crystal; symmetry; system; theory; remark; result; experiment
monoclinic ZrO2; P21/c; (010) surface, 10.4 Å film; DFT (r2SCAN); -; electron affinity 1.25 eV; ZrO2 (phase not stated): electron affinity = 2.5 eV
MoCrAl; I4mm; Si substituting for Al, 11.1% Si; DFT (PBEsol); -; density of states within about 0.4 eV of the Fermi level 0.760 states/eV per atom; -
rhombohedral Ga5AlAs6; R3; point defect Si_As (site 3 of 4), sublattice concentration 1/12; DFT (PBE); -; "lattice constant a 6.986 Å; lattice constant c 20.10 Å; mean distance from the doped site to its 4 nearest neighbours 2.428 Å; change in volume per atom -0.260 %"; -
tetragonal AlBP2; P-4m2; -; DFT (LDA); -; volume 15.4 Å³/atom; -
tetragonal YFeNiSi2 (100) surface; I-4m2; 7.7 Å thin film; RPBE; doubtful: it includes the strain energy of another functional's geometry; surface energy 2.01 J/m2; -
orthorhombic Ga3Al2P4As (100) surface; Imm2; 5.9 Å thin film; SevenNet-l3i5 (machine-learned potential); -; surface energy 0.80 J/m2; -
hafnium(IV) telluride; -; 2D sheet; revPBE; -; work function 4.58 eV; -
cubic Sc3AlN4; P-43m; -; DFT (PBE); -; volume 13.6 Å³/atom; -
orthorhombic WMoS4; Pmma; 2D sheet, 3-layer slab; PBE+D3(BJ); -; "mean distance to the nearest neighbour 2.403 Å; height between the outermost atoms 15.29 Å; mean spacing of the layers 6.072 Å"; -
trigonal InGa2As2Sb; P3m1; -; DFT (PBEsol); -; energy of formation -0.19 eV/atom; -
Si2CGe; Pmn21; (110) surface, 9.2 Å film; DFT (PBEsol); -; surface energy 1.46 J/m2; -
monoclinic Ta3Nb4VC5N3; Cm; -; DFT (PBEsol); -; volume 10.8 Å³/atom; -
Ti3CN2; P-3m1; B substituting for N, 5.56% B; DFT (r2SCAN); -; "lattice constant a 3.021 Å; lattice constant c 7.404 Å; mean distance from the doped site to its 6 nearest neighbours 2.149 Å; change in volume per atom 0.607 %"; -
triclinic Li4SnGe3N4O4; P1; -; HSE06@PBE; -; calculated band gap 4.25 eV; -
TiVSi4; P21/m; (010) surface, 3.6 Å film; DFT (LDA); -; density of states within about 0.2 eV of the Fermi level 0.577 states/eV per atom; -
rhombohedral magnesium indium selenide; R-3m; point defect Ag_Mg, sublattice concentration 1/4; PET-OMat-S (machine-learned potential); doubtful: it includes the strain energy of another functional's geometry; substitution energy 2.77 eV; -
trigonal Al2PSb; P3m1; -; HSE06@PBE; -; calculated smallest direct gap 0.889 eV; -
trigonal InAlN2 (11-20) surface; P3m1; 6.6 Å thin film; HSE06@PBE; -; calculated band gap 2.17 eV; Al0.5In0.5N (alloy, wurtzite, P63mc): optical gap = 2.56 eV (film, sputtered on sapphire, degenerate n-type 10^20-10^21 cm-3, Burstein-Moss shifted)
tetragonal NaBi; P4/mmm; point defect Ge_Bi, with 25% germanium; DFT (PBE); -; "lattice constant a 3.455 Å; lattice constant c 4.750 Å; mean distance from the doped site to its 12 nearest neighbours 3.441 Å; change in volume per atom -2.706 %"; -
tetragonal Pb3S2Se; I4/mmm; point defect Cl_S, sublattice concentration 1/10; r²SCAN+rVV10+SOC; doubtful: it includes the strain energy of another functional's geometry; substitution energy -0.47 eV; -
hexagonal Ru2B3; P63/mmc; -; DFT (PBE); -; density of states within about 0.4 eV of the Fermi level 0.227 states/eV per atom; -
SiHfO4; P4/nbm; (100) surface, 5.0 Å film; DFT (PBEsol); -; surface energy 0.82 J/m2; -
monoclinic Cd3HgTe3S; Cm; -; SevenNet-l3i5 (machine-learned potential); -; energy of formation -0.39 eV/atom; -
orthorhombic MnSiO4; Cmmm; neutral point defect v_Mn, supercell size: 36 atoms; DFT (LDA); -; "net spin moment of the cell 0.924 μB; largest spin moment on one atom 2.425 μB"; -
4H-stannic sulfide; P63mc; -; r²SCAN+rVV10; doubtful: it includes the strain energy of another functional's geometry; energy of formation -0.59 eV/atom; SnS2 (P-3m1): formation enthalpy = -150 kJ/mol (298 K, thermochemical tables)
monoclinic Sn2S3Se; Cm; -; r²SCAN+D3(BJ); -; volume 23.8 Å³/atom; -
Ti2AlN MAX phase (11-20) surface; -; 5.9 Å thin film; DFT (PBEsol); -; work function 3.36 eV; -
scheelite-type lead(II) tungstate; I41/a; -; DFT (PBEsol); -; static permittivity 21.9; static permittivity = 21.4 (ceramic, microwave frequency)
L10 MnGa (110) surface; P4/mmm; 15.1 Å thin film; DFT (LDA); -; net moment 1.36 μB/atom; -
rhombohedral titanium(III) oxyfluoride (0001) surface; R-3m; 5.8 Å thin film; DFT (PBEsol); -; "density of states within about 0.2 eV of the Fermi level 0.723 states/eV per atom; spin polarisation near the Fermi level 95.54 %; largest spin moment on one atom 0.905 μB"; -
B19 WIr (100) surface; -; 13.3 Å thin film; DFT (PBEsol); -; density of states within about 0.2 eV of the Fermi level 0.696 states/eV per atom; -
rhombohedral InGaAl2O6; R3; neutral point defect Al_Ga, supercell size: 40 atoms; HSE06@PBE; -; "calculated widest gap near the Fermi level 4.975 eV; calculated gap between filled and empty levels 4.975 eV"; -